First-principles data

- Hf2CSi (Pmmn): PET-OMAD-S (machine-learned potential) volume 15 Å³ per atom
- ordered Ga0.75Al0.25As (P3m1), +2.4% uniaxial strain along [0001]: LDA volume 23 Å³ per atom
- MoSSe (Cm), -3.6% biaxial strain in the (100) plane: PBE+D3(BJ) volume 17 Å³ per atom
- silver aluminate (AgAlO2) (P6_3/mmc), at 8 GPa: optB88-vdW volume 11 Å³ per atom [observed: AgAlO2 (P63/mmc) at ambient pressure: volume = 11.09 Å³/atom (diffraction)]
- Mg4ZnO5 (R-3m), +1.5% biaxial strain in the (10-10) plane: SevenNet-l3i5+D3(BJ) (machine-learned potential) volume 10 Å³ per atom
- NbCu (P-6m2): PBE volume 15 Å³ per atom
- BaZrAu4Al4 (P4mm), at 4 GPa: PBE volume 20 Å³ per atom
- forsterite (Mg2SiO4) (Pnma), at 1.5 GPa: PBEsol volume 10 Å³ per atom [observed: Mg2SiO4 (Pnma) at ambient pressure: volume = 10.37 Å³/atom (diffraction)]
- HfGe4SiN8 (R3m), +0.8% biaxial strain in the (10-10) plane: SevenNet-0 (machine-learned potential) volume 11 Å³ per atom
- ordered Hf0.25Ti0.75N (C2/m), +2.4% biaxial strain in the (100) plane: GFN1-xTB (tight binding) volume 10 Å³ per atom
- Y2In2AlN5 (R-3m), +2% biaxial strain in the (0001) plane: PBEsol volume 13 Å³ per atom
- Cu2GaAlO4 (Pc): SevenNet-0 (machine-learned potential) volume 12 Å³ per atom